| crystal | space group | case | functional | remark | result | experiment |
|---|---|---|---|---|---|---|
| Sr2Cu2CoO2S2 | #139 | (100) face, 5.7 Å film | HSE06 hybrid DFT | doubtful: it includes the strain energy of another functional's geometry | surface energy 0.7 J/m2 | - |
| Rb3Mn2Br7 | I4/mmm | neutral Br vacancy (site 1 of 3), 24-atom cell | DFT (PBEsol) | not the ground state | largest spin moment on one atom 4.295 μB | - |
| Nb3S4 | #176 | - | rMS-RPBEl | doubtful: it includes the strain energy of another functional's geometry | formation energy -1.1 eV/atom | - |
| LiSnBr3 | #11 | (010) face, 6.5 Å film | HSE06 hybrid DFT | - | surface energy 0.1 J/m2 | - |
| Y2ScAu | #44 | (100) face, 7.1 Å film | PET-OMAD-S (machine-learned potential) | - | surface energy 1.2 J/m2 | - |
| Nb3MoN4 | #187 | substitutional boron impurity at the nitrogen site (BN) (next to 6 Nb), 1 in 16 | HSE06 hybrid DFT | - | substitution energy 1.6 eV | - |
| AgBO2 (silver metaborate) | #15 | (001) face, 9.5 Å film | r2SCAN meta-GGA | - | surface energy 0.7 J/m2 | - |
| HfCo2P2 | #164 | (10-11) face, 13.9 Å film | PET-OMat-S (machine-learned potential) | - | surface energy 1.3 J/m2 | - |
| Mg3HfNi4 | #123 | (110) face, 4.3 Å film | HSE06 hybrid DFT | - | density of states within about 0.2 eV of the Fermi level 0.356 states/eV per atom | - |
| BaSrTaNbO6 | F-43m | - | mBEEF | - | reflectance at 589 nm 44.48 %; refractive index at 589 nm 0.339; extinction coefficient at 589 nm 0.806; refractive index at 193 nm 2.405; extinction coefficient at 193 nm 1.201 | - |
| Z-phase NbCrN | - | - | r2SCAN meta-GGA | - | lattice constant a 3.009 Å; lattice constant c 7.356 Å | a = 3.029, c = 7.36 Å (powder X-ray diffraction) |
| Sn2GeSe3 | #156 | - | HSE06 hybrid DFT | - | formation energy -0.3 eV/atom | - |
| Ag2Cu3Al2 | #12 | (001) face, 6.9 Å film | vdW-DF2 | - | calculated band gap 0.0 eV | - |
| Zr3Au2In | #123 | - | HSE06 hybrid DFT | - | density of states within about 0.4 eV of the Fermi level 0.727 states/eV per atom | - |
| MgHgZnTe3 | Cm | - | HSE06 hybrid DFT | - | volume 33 Å³/atom | - |
| CaInClBr2 | #63 | - | HSE06 hybrid DFT | - | volume 32 Å³/atom | - |
| Sr2ScNbO6 | #12 | neutral strontium-site vacancy (VSr), 30-atom cell, from the pure elements | vdW-DF-C09 | doubtful: it includes the strain energy of another functional's geometry | formation energy 9.8 eV | - |
| ordered Bi2Se1.25S0.25Te1.5 | #6 | - | PET-MAD-S 1.6+D3(BJ) (machine-learned potential) | - | bulk modulus 34 GPa | - |
| CaPd4In2 | - | (100) film, about 8 Å thick (on the ordered crystal's own axes) | r2SCAN meta-GGA | doubtful | density of states within about 0.2 eV of the Fermi level 0.444 states/eV per atom | - |
| Cu4ZnAl | #12 | substitutional cadmium impurity at the zinc site (CdZn), 1 in 6 | r2SCAN meta-GGA | doubtful | density of states within about 0.4 eV of the Fermi level 0.255 states/eV per atom | - |
| Ca2CuFeO3Se | #129 | - | r2SCAN meta-GGA | - | elastic constant C13 57.82 GPa; elastic constant C33 143.2 GPa; elastic constant C44 47.41 GPa; largest spin moment on one atom 3.777 μB; Poisson's ratio (Hill average) 0.272; longitudinal speed of sound in a polycrystal 5.896 km/s | Ca2CuFeO3Se (P-42m): ordered moment 4.02 μB (for Fe, 8 K, neutron powder diffraction) |
| MgNi2 | #227 | substitutional manganese impurity at the nickel site (MnNi), 1 in 16 | HSE06 hybrid DFT | doubtful: the cell isn't fully relaxed | substitution energy -2.7 eV | - |
| NbTaW7 | #42 | - | r2SCAN meta-GGA | - | volume 16 Å³/atom | - |
| Zn2VO4 | #74 | substitutional gold impurity at the zinc site (Au_Zn) (4-fold site), 1 in 8 | DFT (PBEsol) | doubtful: the cell isn't fully relaxed | density of states within about 0.4 eV of the Fermi level 0.231 states/eV per atom; spin polarisation near the Fermi level 0.48 %; net spin moment of the cell 0.784 μB; largest spin moment on one atom 0.199 μB | - |